First-principles data

SrCaPrSbO6 (P-1) by HSE (remark: 4f levels left out) -> calculated band gap 5.3 eV
Ca2GeSiN4 (I-42m) by HSE -> calculated band gap 2.1 eV
Ho2O2(SO4) (C2/c) by HSE (remark: 4f levels left out) -> calculated band gap 7.2 eV
AgCd7 (Fm-3m) by r²SCAN -> calculated band gap 0.0 eV
La2OSe2 (P21/c) by HSE -> calculated band gap 3.0 eV
InGaS3 (P61) by HSE -> calculated band gap 3.2 eV [expt.: band gap = 2.73 eV (imaging spectroscopic ellipsometry)]
Rb4Hf3S14 (C2/c) by r2SCAN+rVV10 -> calculated band gap 2.2 eV
CuIn3Se5 (P1) by HSE -> calculated band gap 1.2 eV [expt.: CuIn3Se5 (ordered vacancy compound): band gap = 1.21 eV]
CaGeO3 perovskite (Pnma) by HSE -> calculated band gap 3.9 eV
Y6Pt2C (P21/c) by HSE -> calculated band gap 0.0 eV
Li2TeCl6 (P-31m) by HSE -> calculated band gap 3.4 eV
Rb2Sn3O7 (Pnma) by DD-RSH-CAM with spin-orbit coupling -> calculated band gap 5.1 eV
Ge3As2Te6 (R-3m) by HSE -> calculated band gap 0.4 eV
La3ScO6 (Ia-3) by HSE -> calculated band gap 4.0 eV
NaMn2Cl6 (C2/m) by HSE -> calculated band gap 0.6 eV
Na8Si7O18 (R-3m) by HSE -> calculated band gap 6.5 eV